{"formula": "TiAg3", "sg": "P63/mmc", "case": "-1% (0001) biaxial strain", "xc": "DFT-HSE06", "density of electronic states g(E) within roughly 0.2 eV on either side of the Fermi level [states/eV per atom]": 0.442, "DOS spin polarization near E_F [%]": 11.82, "maximum local spin moment [μB]": 1.538}
{"formula": "NbNi2", "sg": "I4/mmm", "xc": "DFT-HSE06", "calculated band-gap energy [eV]": 0.00}
{"formula": "ScCuIn", "sg": "F-43m", "xc": "DFT-HSE06", "density of electronic states g(E) within roughly 0.2 eV on either side of the Fermi level [states/eV per atom]": 0.845, "average v_F [10⁵ m/s]": 3.686}
{"formula": "Pb5S2Se2Te", "sg": "R3m", "xc": "AM05", "formation enthalpy [eV per atom]": -0.49}
{"formula": "niobium arsenide", "sg": "I41md", "case": "-1.2% (100) biaxial strain", "observed": "unstrained NbAs (non-centrosymmetric body-centred tetragonal (NbAs type), I41md): highest zone-centre phonon = 268.2 cm⁻¹ (single crystal, 300 K, polarized micro-Raman)", "xc": "PET-MAD-S 1.6 (machine-learned potential)", "remark": "without LO-TO splitting", "ω_max(Γ) [cm⁻¹]": 276}
{"formula": "CaAg2P", "sg": "Cm", "xc": "DFT-HSE06", "remark": "without LO-TO splitting", "ω_max(Γ) [cm⁻¹]": 330}
{"formula": "B6AsN5", "sg": "P31m", "xc": "RPA@r2SCAN", "formation enthalpy [eV per atom]": -0.64}
{"formula": "Bi4S4ICl3", "sg": "P3m1", "xc": "r2SCAN+D3(BJ)", "m_e* [m0]": 0.47}
{"formula": "MoW2AlN4", "sg": "P3m1", "xc": "DFT-PBEsol", "bulk elastic modulus [GPa]": 272}
{"formula": "beta-lead dioxide", "case": "-2.4% (100) biaxial strain", "observed": "unstrained PbO2 (rutile, P42/mnm): a = 4.946, c = 3.379 Å; unstrained PbO2 (β, P42/mnm): density = 9.375 g/cm³ (single crystal)", "xc": "DFT-PBEsol", "unit-cell parameter c [Å]": 3.332, "density [g/cc]": 9.447, "average distance from each atom to its closest neighbor [Å]": 2.164, "minimum first-shell distance around O [Å]": 2.164, "longest O–neighbour distance in the first coordination sphere [Å]": 2.192, "ε_⊥ (normal to the (100) plane) [%]": 3.493}
{"formula": "Na7TaO6", "sg": "R3", "xc": "MACE-MPA-0+D3(BJ) (machine-learned potential)", "stiffness matrix element C44 [GPa]": 43.17, "Poisson's ratio (Voigt–Reuss–Hill average)": 0.341}
{"formula": "trigonal barium disilicide", "case": "shear strain of +1.8% between the [0001] and [1-100] directions", "xc": "DFT-r2SCAN", "average distance from each atom to its closest neighbor [Å]": 2.725, "minimum first-shell distance around Si [Å]": 2.439, "longest Si–neighbour distance in the first coordination sphere [Å]": 2.449}
{"formula": "Ag2CuIn", "sg": "Pmm2", "xc": "MACE-MPA-0 (machine-learned potential)", "remark": "doubtful: it relaxed to a cell whose proportions differ from the given one's by over 8%", "stiffness matrix element C44 [GPa]": 34.55, "Poisson's ratio (Voigt–Reuss–Hill average)": 0.416}
{"formula": "carbon diselenide", "sg": "C2221", "xc": "DFT-r2SCAN", "cell volume per atom [Å^3/atom]": 21.0}
{"formula": "tantalum hemicarbide", "sg": "P-31m", "observed": "Ta2C (cph metal sublattice): formation enthalpy = -210 kJ/mol (298 K)", "xc": "DFT-PBEsol", "formation enthalpy [eV per atom]": -0.62}
{"formula": "phosphonium bromide", "sg": "P4/nmm", "case": "shear strain of +4.5% between the [100] and [001] directions", "xc": "rVV10", "remark": "without LO-TO splitting", "ω_max(Γ) [cm⁻¹]": 2384}
{"formula": "Ca2BiNbO6", "sg": "C2/m", "xc": "DFT-HSE06", "calculated band-gap energy [eV]": 2.93}
{"formula": "L12 Fe3Ga", "xc": "PBEsol+DMFT", "largest paramagnetic-state d-shell local moment at long times [μB]": 1.786, "max. d-shell μ_inst [μB]": 2.326}
{"formula": "Cd2Sn2S3Se", "sg": "Cm", "xc": "DFT-r2SCAN", "formation enthalpy [eV per atom]": -0.55}
{"formula": "Cs4KCuO2Te", "sg": "P4/mmm", "xc": "DFT (LDA)", "m_e* [m0]": 0.40}
{"formula": "BaCuO4", "sg": "P-1", "xc": "LC-ωPBE", "calculated band-gap energy [eV]": 7.84}
{"formula": "ZrSnS2Te2", "sg": "P3m1", "xc": "HSE06+D3(BJ)", "density of electronic states g(E) within roughly 0.2 eV on either side of the Fermi level [states/eV per atom]": 0.092}
{"formula": "Ca2GaSbO6", "sg": "I4/m", "xc": "DFT-PBEsol", "formation enthalpy [eV per atom]": -2.29}
{"formula": "ZrAg2", "sg": "I4/mmm", "xc": "DFT-r2SCAN", "density [g/cc]": 9.017, "average distance from each atom to its closest neighbor [Å]": 2.892, "cell length a [Å]": 3.539, "unit-cell parameter c [Å]": 9.028, "average nearest-neighbor distance at the 10-coordinate Zr site [Å]": 2.950}